Q: What does AM05 give for cubic strontium stannate in Pm-3m?
A: The m<sub>e</sub>* is 0.20 mₑ.

Task: estimate the LDA result for tetradymite-type Sb<sub>2</sub>SeTe<sub>2</sub> in R-3m (+1% biaxial strain in the (0001) plane) (remark: without LO-TO splitting).
Answer: highest optical phonon frequency at Γ 177 cm-1
In experiments on unstrained Sb2SeTe2 (rhombohedral tetradymite-type, R-3m), the highest zone-centre phonon is 168 cm⁻¹ (300 K, polarised micro-Raman).